Computed values

When orthorhombic Nb2WMo3 [Cmm2] is calculated with SevenNet-l3i5 (machine-learned potential), the polycrystalline shear modulus in the Voigt-Reuss-Hill approximation is 43.99 GPa and the polycrystalline Young's modulus (Hill) is 124.4 GPa.
We ran DFT (PBEsol) on Ca2Ag3Ga3 [Pm] (remark: doubtful: it includes the strain energy of another functional's geometry) and found that its heat of formation is -0.3 eV atom⁻¹.
We ran DFT (PBEsol) on cubic CuAlCr4S8 [F-43m] (under 4 GPa) and found that its mean density of states in a window of roughly ±0.4 eV centred on E_F is 0.171 states/eV per atom, its spin polarization near E_F is 24.93 % and its maximum site-projected spin moment is 2.639 Bohr magnetons. Experimentally, CuAlCr4S8 (F-43m) at ambient pressure has an ordered moment of 2.2 μB (for Cr, 2 K, powder neutron diffraction).
We ran PBE+D3(BJ) on Te-I and found that its lattice parameter a is 4.310 Å, its cell length c is 5.975 Å, its mass density is 6.614 g cm⁻³, its mean nearest-neighbour distance is 2.916 Å, its shortest Te nearest-neighbour distance is 2.916 Å and its distance from Te to its farthest first-shell neighbor is 2.916 Å. Measurements on it find a = 4.45, c = 5.91 Å (hexagonal (trigonal symmetry)) and a density of 6.25 g/cm³ (hexagonal chains, 298 K).